Computed values

Formula	Space group	System	Method	Remark	Result	lab value
AlAsSiS	-	sheet	HSE12s	-	calculated widest DOS gap near the Fermi level EF 2.437 eV; calculated HOMO-LUMO gap 2.437 eV	-
Sb₂SeTe₂	-	neutral Te-on-Se antisite defect (TeSe) in a sheet, 20 atoms/cell	DFT-PBEsol	-	calculated widest DOS gap near the Fermi level EF 0.596 eV; calculated HOMO-LUMO gap 0.596 eV	-
GaAl5PAs5	R3	neutral As vacancy (site 3 of 3), 24-atom cell	DFT-PBEsol	-	calculated widest DOS gap near the Fermi level EF 0.517 eV; calculated HOMO-LUMO gap 0.000 eV	-
1T-HfSe2	P-3m1	Pb substituting for Hf, 1 in 9	DFT (LDA)	-	calculated widest DOS gap near the Fermi level EF 0.540 eV; calculated HOMO-LUMO gap 0.000 eV	undoped HfSe2 (P-3m1): band gap = 1.13 eV
ZnHgS₂	Pmc2₁, No. 26	substitutional Bi on the Zn site (BiZn), substitution level 1/8	DFT-HSE06	-	calculated widest DOS gap near the Fermi level EF 1.637 eV; calculated HOMO-LUMO gap 0.000 eV	-
SnPtSe4	-	sheet	DFT-PBEsol	-	calculated widest DOS gap near the Fermi level EF 0.788 eV; calculated HOMO-LUMO gap 0.788 eV	-
Ag2CdSiS3Se	Cm	I substituting for Se, 1 in 4	r2SCAN+rVV10	-	calculated widest DOS gap near the Fermi level EF 1.053 eV; calculated HOMO-LUMO gap 0.000 eV	-
Ba₃SiO₅	P4̄3m, No. 215	neutral O vacancy (VO) (4-fold site), 36 atoms/cell	GW (G₀W₀@HSE06)	-	calculated widest DOS gap near the Fermi level EF 4.029 eV; calculated HOMO-LUMO gap 4.029 eV	-
CdSiP2	I-42d	Ta substituting for Cd, 1 in 10	DFT-r2SCAN	-	calculated widest DOS gap near the Fermi level EF 0.777 eV; calculated HOMO-LUMO gap 0.098 eV	undoped CdSiP2 (chalcopyrite, I-42d): band gap = 2.2 eV (298 K)
Ta₂CaO₆	C2/m, No. 12	-	r2SCAN+rVV10	-	calculated widest DOS gap near the Fermi level EF 4.744 eV; calculated HOMO-LUMO gap 4.744 eV	Ta2CaO6 (phase not stated): band gap = 4.0 eV
TlCa₂NaI₆	Amm2, No. 38	substitutional Cl on the I site (ClI) (site 1 of 4), substitution level 1/18	HSE03	-	calculated widest DOS gap near the Fermi level EF 4.163 eV; calculated HOMO-LUMO gap 4.163 eV	-
AlIn₃As₂Sb₂	Pmm2, No. 25	-	DFT-HSE06	-	calculated widest DOS gap near the Fermi level EF 0.492 eV; calculated HOMO-LUMO gap 0.492 eV	-
ZrGeO₄	C2/c, No. 15	substitutional Si on the Ge site (SiGe), substitution level 1/4	DD-r2SCANH	-	calculated widest DOS gap near the Fermi level EF 6.504 eV; calculated HOMO-LUMO gap 6.504 eV	-
GaIn₃TeS₃	Pm, No. 6	substitutional Sn on the In site (SnIn) (next to 1 In and 3 S), 16.7% Sn substitution	DFT (LDA)	-	calculated widest DOS gap near the Fermi level EF 0.279 eV; calculated HOMO-LUMO gap 0.000 eV	-
Al₂Mg₃GeO₈	Cm, No. 8	neutral O vacancy (VO) (site 6 of 8), 28 atoms/cell	evGW0@r2SCAN	doubtful	calculated widest DOS gap near the Fermi level EF 2.887 eV	-
Sc₂YLaO₆	Pmn2₁, No. 31	neutral O vacancy (VO) (site 4 of 4), 40 atoms/cell	DFT-r2SCAN	-	calculated widest DOS gap near the Fermi level EF 3.112 eV; calculated HOMO-LUMO gap 1.430 eV	-
BaPbOsO6	P312	neutral Ba interstitial, 27-atom cell	HSEsol	-	calculated widest DOS gap near the Fermi level EF 0.901 eV; calculated HOMO-LUMO gap 0.901 eV; total magnetization of the cell 2 μB; maximum spin magnetic moment on a single atom 0.537 μB	-
HgAg₂GeS₂Se₂	Fmm2, No. 42	substitutional Bi on the Se site (BiSe), substitution level 1/8	DFT-HSE06	-	calculated widest DOS gap near the Fermi level EF 0.720 eV; calculated HOMO-LUMO gap 0.000 eV	-
K₂HTiF₇	P2₁/m, No. 11	substitutional vanadium on the Ti site, substitution level 1/4	RS-DDH	-	calculated widest DOS gap near the Fermi level EF 7.249 eV; calculated HOMO-LUMO gap 7.249 eV; total magnetization of the cell 1 μB; maximum spin magnetic moment on a single atom 0.839 μB	-
antiperovskite Ca3SnO	Pm-3m	-	HSE12	-	calculated widest DOS gap near the Fermi level EF 0.551 eV; calculated HOMO-LUMO gap 0.551 eV	-
SiC₂N₄	Pn3̄m, No. 224	substitutional Mo on the Si site (MoSi), substitution level 1/8	r2SCAN+D3(BJ)-ATM	-	calculated widest DOS gap near the Fermi level EF 1.486 eV; calculated HOMO-LUMO gap 1.395 eV	-
wolframite-type NbScO₄	-	substitutional Sb on the Nb site (SbNb), substitution level 1/4	DFT-HSE06	-	calculated widest DOS gap near the Fermi level EF 5.097 eV; calculated HOMO-LUMO gap 5.097 eV	undoped NbScO4 (monoclinic wolframite-type, P2/c): band gap = 4.8 eV (powder, UV-vis diffuse reflectance)
SnSiGe₂	C222, No. 21	substitutional Pb on the Si site (PbSi) (site 2 of 2), 8.33% Pb substitution	DFT-r2SCAN	-	calculated widest DOS gap near the Fermi level EF 0.480 eV; calculated HOMO-LUMO gap 0.480 eV	-
BiKSeTe	R3m, No. 160	-	RS-DDH	-	calculated widest DOS gap near the Fermi level EF 1.836 eV; calculated HOMO-LUMO gap 1.836 eV	-